Simulation summary

## L12 TiPd$_3$, (111) surface plane, 6.7 Å film
PBEsol results
E$_{vac}$ − E$_F$: 5.02 eV

## Mo$_4$S$_2$Se$_3$Te$_3$ in No. 156, neutral tellurium vacancy (V$_{\mathrm{Te}}$) (site 1 of 3), 36-atom cell
rVV10 results
computed electronic gap between occupied and empty levels: 0.000 eV

## CsCl-type CsH, (110) surface plane, 5.4 Å film
PBE results
valence band maximum below the vacuum level: 2.86 eV

## Sn3Si11C2 in Cm
optB88-vdW results
computed VBM–CBM gap: 0.00 eV

## La$_2$GaAlO$_6$ (lanthanum gallium aluminum oxide) in No. 87, (100) surface plane, 8.1 Å film
SevenNet-l3i5 (machine-learned potential) results
surface energy γ: 1.00 J/m^2

## CaF$_2$ (calcium fluoride) in No. 139, neutral fluorine vacancy (V$_{\mathrm{F}}$), under +1.5% of biaxial strain in the (001) plane, 24-atom cell
PBEsol results
total magnetization of the cell: 1 μ_B
maximum atom-resolved spin moment: 0.043 μ_B

## NaLiTaNbO$_6$ in No. 146
PBE0@PBE results
computed VBM–CBM gap: 5.79 eV

## W$_4$GeSi$_7$ in No. 38
r2SCAN results
a: 3.227 Å
unit cell dimension b: 6.462 Å
lattice constant c: 15.70 Å

## TiRuIr$_2$O$_8$ (titanium ruthenium iridium oxide) in No. 35, neutral nitrogen at an interstitial site (N$_{\mathrm{i}}$), 24-atom cell
PBE results
greatest distance moved by any host atom: 0.662 Å

## beta-Ge3N4 in P63/m, (0001) surface, 4.7 Å film
PBE results
mean nearest-neighbour (NN) spacing: 1.816 Å
vertical distance between the film's topmost and bottommost nuclei: 3.849 Å
min. internuclear distance: 1.762 Å

## Pd$_3$PtGe$_4$ (palladium platinum germanide) in No. 6
SevenNet-l3i5 (machine-learned potential) results
transverse acoustic velocity v$_T$ in polycrystalline form: 1.548 km s⁻¹
Debye temperature (elastic): 203.8 K

## BeAlB (beryllium aluminum boride) in No. 216, (110) surface plane, 8.7 Å film
PBEsol results
computed VBM–CBM gap: 0.00 eV

## LaI$_2$ (lanthanum iodide) in No. 139, two-dimensional (2D) nanosheet, 2 layers
PBE+D3(BJ) results
cleavage energy E$_{cl}$: 0.35 J/m^2

## face-centered cubic La, (001) surface plane, 10.3 Å film
PBEsol results
surface energy γ: 0.86 J/m^2

## Sc$_5$AlN$_6$ (scandium aluminum nitride) in No. 12, carbon dopant on a nitrogen site (C$_{\mathrm{N}}$) (next to 6 Sc), 1 in 12
SevenNet-0 (machine-learned potential) results
ΔE$_{sub}$: 3.53 eV

## marcasite-type CrSb$_2$, (001) surface plane, 6.3 Å film
PBEsol results
remark: not the ground state
E$_{vac}$ − E$_F$: 4.24 eV

## In$_3$Al$_3$P$_2$Sb$_4$ in No. 156, neutral indium vacancy (V$_{\mathrm{In}}$) (next to 4 Sb), 36-atom cell
LDA results
remark: doubtful
total magnetization of the cell: 0.003 μ_B
maximum atom-resolved spin moment: 0.000 μ_B

## IrCoGeSi in No. 4, (100) surface plane, 13.9 Å film
PBE results
surface energy γ: 1.54 J/m^2

## In2GaAsSb2 in Imm2
r2SCAN results
density of states within about 0.2 eV of the Fermi energy: 0.526 states/eV per atom

## Ge2SeS in Pmc21, sheet, 3 layers
HSE06@PBE results
remark: doubtful
valence band maximum below the vacuum level: 4.71 eV
observed: Ge2SeS (alloy, Pnma): ionisation energy = 5.6 eV (XPS)

## chalcopyrite CuInSe2 in I-42d, (110) surface, 8.3 Å film
PBE+D3(BJ) results
remark: doubtful: it includes the strain energy of another functional's geometry
surface energy γ: 0.54 J/m^2

## FeCoNi intermetallic in No. 44, (010) surface plane, 8.8 Å film
SevenNet-0 (machine-learned potential) results
surface energy γ: 2.06 J/m^2

## Li in Im-3m
r2SCAN results
remark: doubtful
a: 3.451 Å
observed: a = 3.5 Å (bcc, 298 K)

## NiNbO4 in P2/c, (001) surface, 7.5 Å film
r2SCAN results
surface energy γ: 1.26 J/m^2